Task: estimate the r²SCAN result for La2InO2 in I4/mmm (+1.6% biaxial strain in the (001) plane).
Answer: unit-cell edge length a 4.108 Å, unit-cell parameter c 14.41 Å, density ρ 5.802 g/cm³, average nearest-neighbor distance 2.655 Å, d$_{min}$(In–first shell) 3.772 Å and longest In–X distance (X = first-shell neighbor) 4.146 Å

Task: estimate the GGA-PBEsol result for rhombohedral double perovskite Ba$_2$BiSbO$_6$.
Answer: unit-cell edge length a 6.071 Å, unit-cell parameter c 14.62 Å, density ρ 7.486 g/cm³ and average nearest-neighbor distance 2.179 Å
Measurements on it find a = 6.057, c = 14.781 Å (diffraction).

Q: What does r²SCAN give for silver bismuth oxide (Ag$_5$BiO$_5$) in C2/m (-0.8% biaxial strain parallel to (001))?
A: The unit-cell edge length a is 11.33 Å, the unit-cell parameter b is 4.369 Å, the unit-cell parameter c is 7.136 Å, the density ρ is 8.644 g/cm³, the average nearest-neighbor distance is 2.205 Å and the d$_{min}$(O–first shell) is 2.116 Å.

Task: estimate the r²SCAN result for vanadium titanium silicide (V$_2$Ti$_3$Si$_4$) in P2$_1$/c (+1.5% biaxial strain parallel to (001)).
Answer: unit-cell edge length a 6.668 Å, unit-cell parameter b 6.694 Å, unit-cell parameter c 6.295 Å, density ρ 4.492 g/cm³, average nearest-neighbor distance 2.476 Å and d$_{min}$(V–first shell) 2.569 Å

Q: What does GGA-PBEsol give for iron gallium silicide (Fe$_5$Ga$_2$Si) in I4/mmm (+0.75% biaxial strain parallel to (001))?
A: The unit-cell edge length a is 3.963 Å, the unit-cell parameter c is 11.21 Å, the density ρ is 8.431 g/cm³, the average nearest-neighbor distance is 2.400 Å, the d$_{min}$(Si–first shell) is 2.381 Å and the longest Si–X distance (X = first-shell neighbor) is 2.381 Å.

Q: What does r²SCAN give for hafnium telluride (Hf$_2$Te) in C2/m (+1% biaxial strain parallel to (001))?
A: The unit-cell edge length a is 15.39 Å, the unit-cell parameter b is 3.789 Å, the unit-cell parameter c is 10.03 Å, the density ρ is 11.01 g/cm³, the average nearest-neighbor distance is 2.932 Å and the d$_{min}$(Hf–first shell) is 2.897 Å.

Task: estimate the HSE result for hexagonal soda ash.
Answer: unit-cell edge length a 5.218 Å, unit-cell parameter c 6.281 Å, density ρ 2.376 g/cm³, average nearest-neighbor distance 1.680 Å, d$_{min}$(Na–first shell) 2.338 Å and longest Na–X distance (X = first-shell neighbor) 2.619 Å
When it is measured, a = 5.22, c = 6.75 Å (α, Na2SO4(I) type, high-temperature hexagonal phase). When Na2CO3 (C2/m) is measured, the density is 2532 kg/m³, or 2.532 g/cm³ (293 K).

Q: What does GGA-PBEsol give for the Np-Fe compound NpFe$_2$ in Fd$\bar{3}$m?
A: The unit-cell edge length a is 6.801 Å, the density ρ is 14.73 g/cm³ and the average nearest-neighbor distance is 2.543 Å.
As measured, it has a = 7.144 Å (Laves phase, polycrystal).

Task: estimate the r²SCAN result for bcc lanthanum (under an applied pressure of 2 GPa).
Answer: unit-cell edge length a 4.147 Å, density ρ 6.470 g/cm³ and average nearest-neighbor distance 3.591 Å
Measurements on La (bcc, Im-3m) at ambient pressure find a density of 5.98 g/cm³ (high-temperature phase). Measurements on La (γ (bcc), Im-3m) at ambient pressure find a = 4.26 Å (above 865 °C).

Q: What does r²SCAN give for RuPN in Pmn2$_1$ (Pmn21 ordering)?
A: The unit-cell edge length a is 2.800 Å, the unit-cell parameter b is 4.546 Å, the unit-cell parameter c is 5.429 Å, the density ρ is 7.019 g/cm³ and the average nearest-neighbor distance is 1.824 Å.

Q: What does r²SCAN give for calcium chromium phosphide (Ca$_2$CrP$_3$) in P$\bar{1}$?
A: The unit-cell edge length a is 6.062 Å, the unit-cell parameter b is 6.206 Å, the unit-cell parameter c is 7.488 Å, the density ρ is 3.042 g/cm³, the average nearest-neighbor distance is 2.414 Å and the d$_{min}$(Cr–first shell) is 2.178 Å.

Q: What does GGA-PBEsol give for cubic perovskite KUO$_3$?
A: The unit-cell edge length a is 4.285 Å, the density ρ is 6.862 g/cm³ and the average nearest-neighbor distance is 2.320 Å.
In experiments on it, a = 4.29 Å (perovskite).

Q: What does r²SCAN give for TaMoB in Cmcm?
A: The unit-cell edge length a is 3.254 Å, the unit-cell parameter b is 14.93 Å, the unit-cell parameter c is 3.165 Å, the density ρ is 12.43 g/cm³ and the average nearest-neighbor distance is 2.257 Å.

Task: estimate the HSE06+D3 result for C$_5$H$_4$F$_2$OS$_2$ in C2/c (+1% biaxial strain parallel to (100)).
Answer: unit-cell edge length a 13.83 Å, unit-cell parameter b 7.875 Å, unit-cell parameter c 7.393 Å, density ρ 1.612 g/cm³, average nearest-neighbor distance 1.281 Å and d$_{min}$(H–first shell) 1.087 Å

Q: What does r²SCAN+rVV10 give for MoZr$_3$Se$_6$Te$_2$ in P3m1 (under an applied pressure of 4.5 GPa)?
A: The unit-cell edge length a is 3.653 Å, the unit-cell parameter c is 24.01 Å, the density ρ is 6.574 g/cm³, the average nearest-neighbor distance is 2.660 Å and the mean distance between the molybdenum site and the 6 closest atoms is 2.658 Å.

Q: What does r²SCAN give for HfTiMo2Si4 in Pmm2?
A: The unit-cell edge length a is 3.183 Å, the unit-cell parameter b is 7.891 Å, the unit-cell parameter c is 4.894 Å, the density ρ is 7.168 g/cm³, the average nearest-neighbor distance is 2.584 Å and the d$_{min}$(Hf–first shell) is 2.687 Å.